Calculated properties

When Hg₃Zn₄Te₇ (R3m) ((0001) in-plane biaxial strain of -3%) is calculated with GW (G₀W₀@r2SCAN), the calculated VBM–CBM gap is 0.67 eV.

We ran HSE06+D3 on C₂H₆N₄Se₂ (P2₁/c) (external pressure of 4.5 GPa) and found that its calculated VBM–CBM gap is 1.81 eV.

When SnSTe (Pm) (Pm order with 63% unlike pairs) is calculated with DFT-HSE06, the calculated VBM–CBM gap is 0.00 eV.

When ZnHfN₂ (P3m1) is calculated with DFT-HSE06, the calculated VBM–CBM gap is 3.36 eV.

When TiSn₃SSe₇ (P3m1) ((0001) in-plane biaxial strain of -1.5%) is calculated with PBEsol0, the calculated VBM–CBM gap is 1.17 eV.

Experimentally, unstrained SrAg2GeS4 (tetragonal Ag2BaGeS4 type, I-42m) has a band gap of 1.73 eV (powder, diffuse reflectance). When SrAg₂GeS₄ (Pmn2₁) (+3% (100) biaxial strain, out-of-plane dimension fixed) is calculated with DFT-HSE06, the calculated VBM–CBM gap is 2.39 eV.

When GeBi₂Se₂Te₂ (R3̄m) (external pressure of 4 GPa) is calculated with DFT-r2SCAN, the calculated VBM–CBM gap is 0.00 eV.

We ran PBEsol+DMFT on barium iron tantalate (P4/mmm) (67% unlike-species pairs, P4/mmm ordering) (remark: not the ground state) and found that its calculated VBM–CBM gap is 1.83 eV.

We ran HSE06+D3(BJ) on C₁₈Br₆ (Fdd2) (external pressure of 1.5 GPa) and found that its calculated VBM–CBM gap is 2.04 eV.

When NbW₂Ge₂Si₄ (Fmm2) (-2.25% [010] uniaxial strain) is calculated with MS-PBEl, the calculated VBM–CBM gap is 0.00 eV.

We ran PBEsol+DMFT on PtNi6Au (P4/mmm) (-1.5% biaxial strain in the (001) plane) and found that its calculated VBM–CBM gap is 0.00 eV.

In experiments on unstrained ZnGeP2 (I-42d), the band gap is 2.1 eV (single crystal, 300 K). We ran DFT-HSE06 on chalcopyrite zinc germanium diphosphide (+3% [110] uniaxial strain, lateral dimensions fixed) and found that its calculated VBM–CBM gap is 1.89 eV.

We ran LDA+U on GdPdGe (P6̄2m) and found that its calculated VBM–CBM gap is 0.00 eV.

When InSc₂Al₄N₇ (R3m) ((0001) in-plane biaxial strain of +1%) is calculated with evGW0@r2SCAN, the calculated VBM–CBM gap is 2.83 eV.

In experiments on unstrained SiO2 (amorphous, fused silica), the band gap is 9.0 eV (298 K). We ran DFT-r2SCAN on orthorhombic tridymite (silicon(IV) oxide) (C222₁) (+2% [100] uniaxial strain, lateral dimensions fixed) and found that its calculated VBM–CBM gap is 6.24 eV.

When B₂PAs (R3m) ((101̄0) in-plane biaxial strain of +2.4%) is calculated with DD-PBE0, the calculated VBM–CBM gap is 1.32 eV.

We ran DFT-HSE06 on Cu₂InBSe₄ (C2) and found that its calculated VBM–CBM gap is 1.75 eV.

Experiment gives unstrained MnS2 (Pa-3) a band gap of 2.0 eV (approximate value quoted from Zhou et al.). When manganese disulphide (P6₃mc) ((0001) in-plane biaxial strain of -1.2%) is calculated with rev-vdW-DF2, the calculated VBM–CBM gap is 0.00 eV.

We ran DFT-PBEsol on Hf2Fe2Zn (Immm) and found that its calculated VBM–CBM gap is 0.00 eV.

We ran DFT-PBEsol on Sn₂BiScSe₂S₃ (Cm) ((001) in-plane biaxial strain of +2.4%) and found that its calculated VBM–CBM gap is 0.33 eV.

We ran HISS on ScBi2O4Cl (P4/mmm) and found that its calculated VBM–CBM gap is 3.13 eV.

When stannite Cu₂CdSiTe₄ (I4̄2m) is calculated with DFT-r2SCAN, the calculated VBM–CBM gap is 0.74 eV.

We ran DFT-HSE06 on FeZnPb₂O₆ (R3) (-1.5% [0001] uniaxial strain) and found that its calculated VBM–CBM gap is 0.00 eV.

When SrCaIrAuIn4 (P1) is calculated with DFT-r2SCAN, the calculated VBM–CBM gap is 0.00 eV.